DFT results

PBE+D3(BJ) run on Janus SnSSe finished: atomic volume = 23.9 A^3/atom
MACE-MPA-0 (machine-learned potential) run on CaCdAl (space group P-62m) finished: ΔHf = -0.25 eV per atom
r2SCAN run on Ta3Ga (space group Cmmm, #65) finished: atomic volume = 17.3 A^3/atom
r2SCAN run on Ag3Cu3Sn2 (space group Pm, #6), uniaxially strained by +2% along [001] finished: maximum distance from Sn to its first-shell neighbors = 3.175 angstrom, average Poisson strain = -0.767 %
PBEsol run on Sc3Al2N5 (space group Immm, #71) (remark: without LO-TO splitting) finished: maximum zone-center phonon frequency (no LO-TO splitting) = 704 cm⁻¹
r2SCAN run on gallium(III) arsenide, (001) in-plane biaxial strain of +1.5% finished: E_strain = 3.840 meV/atom, average in-plane normal stress (+ tensile, − compressive) = 1.770 GPa
PBEsol+D3(BJ) run on AlB3N4 (space group Imm2) finished: CBM effective mass = 0.62 mₑ
PBEsol run on CdZnSi2O6 (space group R3, #146), uniaxially strained by +3% along [1-100] finished: calculated E_gap = 2.90 eV
PBEsol run on HfSnO4 (space group P-4m2), at 15 GPa finished: a = 3.496 angstrom, cell length c = 5.130 angstrom, mass per unit volume = 9.563 g cm⁻³, mean nearest-neighbor separation = 2.018 angstrom, shortest O nearest-neighbour distance = 2.012 angstrom, maximum distance from O to its first-shell neighbors = 2.025 angstrom
MACE-MPA-0 (machine-learned potential) run on titania (space group P3121, #152), uniaxially strained by +1.5% along [0001] finished: atomic volume = 19.8 A^3/atom [experimental value: unstrained TiO2 (P42/mnm): volume 10.39 Å³/atom (diffraction)]
LDA run on rock salt zirconium mononitride finished: ΔHf = -2.20 eV per atom [experimental value: formation enthalpy -365.3 kJ/mol (298.15 K)]
PBEsol run on HfTiC (space group R3m), +1.5% biaxial strain in the (10-10) plane, other dimensions held finished: D(E) averaged from about 0.2 eV below to about 0.2 eV above EF = 0.607 states/eV per atom, avg. Fermi velocity vF = 3.128 10⁵ m/s, E_strain = 5.895 meV/atom, average in-plane normal stress (+ tensile, − compressive) = 4.779 GPa
PBE run on Al7CCl12 (space group R-3, #148) finished: ΔHf = -0.88 eV per atom
PBE run on MnCoNi6 (space group P4/mmm, #123) finished: ΔHf = -0.04 eV per atom
SCAN run on BeGeAs2 (space group P3m1, #156) finished: D(E) averaged from about 0.2 eV below to about 0.2 eV above EF = 0.040 states/eV per atom
GW (G0W0@PBEsol) run on soda niter (sodium nitrate), P = 8 GPa finished: calculated E_gap = 7.06 eV